Computed values

formula	space group	system	method	remark	result	measured
Cl$_{6}$MnNa$_{2}$Sn	R3	on the lattice of Na2MnSnBr6	PBEsol+SOC	-	net spin moment 0.50 μB per atom	-
C$_{2}$MoN$_{2}$Nb$_{3}$	P3m1	-	r²SCAN	-	D$_{calc}$ 8.114 g cm⁻³; mean nearest-neighbour distance 2.202 Å; a-axis lattice constant 2.966 Å; lattice parameter c 11.46 Å; average of the 6 shortest interatomic distances from the Mo site 2.183 Å	-
RbNaTl2BrCl3	Pm	-	PET-OMAD-S (machine-learned potential)	-	incompressibility 17 GPa	-
BrClH$_{4}$O$_{2}$Sr	Cm	-	MACE-MPA-0 (machine-learned potential)	doubtful: it relaxed to a cell whose proportions differ from the given one's by over 8%	softest optical mode frequency at q = 0 (negative if unstable) 34.86 cm⁻¹	-
Al$_{4}$GaZn	P4/mmm	-	GGA-PBEsol	doubtful	average DOS within approximately ±0.2 eV of the Fermi level 0.380 states/eV per atom	-
C$_{2}$NTi$_{3}$	P$\bar{3}$m1	+1.6% uniaxial strain along [1-100]	GFN1-xTB (tight binding)	without LO-TO splitting	highest phonon wavenumber at q = 0 (without LO–TO splitting) 554 cm⁻¹	-
Al$_{3}$Cl$_{4}$O$_{4}$V	Fmm2	-	LDA+U	-	largest local magnetic moment (spin contribution) 1.915 μB	-
In$_{2}$O$_{7}$Ti$_{2}$	C2/m	-3% biaxial strain in the (001) plane	GGA-PBEsol	-	volume per atom 13.3 A^3/atom	-
Nb5Pd	Cmmm	-	r²SCAN+D3(BJ)	-	average DOS within approximately ±0.2 eV of the Fermi level 0.803 states/eV per atom	-
2H-CuO$_{2}$Y	-	+1.2% shear strain between [11-20] and [1-100]	HSE	-	calculated energy band gap 3.95 eV	unstrained CuO2Y (phase not stated): optical gap 3.5 eV
η-AuSn$_{4}$	Ccce	-1.6% biaxial strain in the (010) plane	HSE	-	volume per atom 25.1 A^3/atom	unstrained AuSn4 (Aea2): volume 24.84 Å³/atom (diffraction)
Br$_{4}$InNa$_{2}$Tl	P2/m	+3% uniaxial strain along [100], other dimensions held	GGA-PBEsol	-	calculated energy band gap 2.39 eV	-
Cl$_{3}$IMgRb$_{2}$	Immm	-	GGA-PBEsol	-	ΔE$_{f}$ -1.81 eV/atom	-
KAgAl2S4	I-42m	-	GW (G0W0@PBEsol)	-	calculated energy band gap 3.10 eV	-
FeNbV	Imma	-1.2% biaxial strain in the (010) plane	MS0	-	average DOS within approximately ±0.2 eV of the Fermi level 0.895 states/eV per atom	-
AlC$_{2}$GeTi$_{4}$	P$\bar{6}$m2	-	SevenNet-l3i5 (machine-learned potential)	-	Hill shear modulus 70.23 GPa; VRH-averaged elastic modulus E 180.0 GPa; elastic constant C$_{11}$ 238.9 GPa; elastic constant C$_{12}$ 93.60 GPa; elastic constant C$_{13}$ 81.83 GPa; elastic constant C$_{33}$ 242.4 GPa	-
LiRbSbTl	R3m	-	GGA-PBEsol	-	θ$_{D}$^el 139.5 K	-
Li$_{2}$NaRbS$_{2}$	P4mm	-	optB88-vdW	-	hole effective mass m$_{h}$* harmonically averaged over directions 1.120 m₀	-
AuCa$_{2}$Mg	P4/mmm	-	GGA-PBEsol	-	incompressibility 39 GPa	-
CdGa$_{4}$O$_{8}$Zn	C2/m	+1.2% shear strain between [001] and [010]	HSE	-	calculated lowest direct bandgap 2.718 eV	-
magnesium tin nitride	I$\bar{4}$2d	-	DFT-LDA	-	calculated energy band gap 1.07 eV	MgSnN2 (alloy, Fm-3m): band gap 2.3 eV
Cs2Hg3Sn2S8	P-1	-	GGA-PBEsol	-	softest optical mode frequency at q = 0 (negative if unstable) 26.34 cm⁻¹	-
Ti2ZnNi3Al2	P-4m2	-	r²SCAN	-	ΔE$_{f}$ -0.55 eV/atom	-
B4PAsSb2	I-42m	-	GGA-PBEsol	-	volume per atom 15.0 A^3/atom	-